With r²SCAN+U, we obtain for Cu₂OsSbO₆ in R3̄ a theoretical minimum direct energy gap of 0.38 eV.

With r²SCANh, we obtain for BaZrSe3 in C2/m (no spin) a theoretical minimum direct energy gap of 0.60 eV and a density of 5.27 g/cm3.

With r2SCAN meta-GGA, we obtain for ordered In₀.₅Ga₁.₅O₃ in P3̄m1 a theoretical minimum direct energy gap of 2.59 eV. In the lab, In0.5Ga1.5O3 (alloy, monoclinic beta-Ga2O3 type (dominant), C2/m) shows a band gap of 4.55 eV (film).

Calculations on Cs₈MnGa₇O₁₆(OH)₄ in P1 with HSE06 hybrid DFT yield a theoretical minimum direct energy gap of 1.61 eV and a bandgap calculated with spin–orbit coupling (SOC) of 1.58 eV.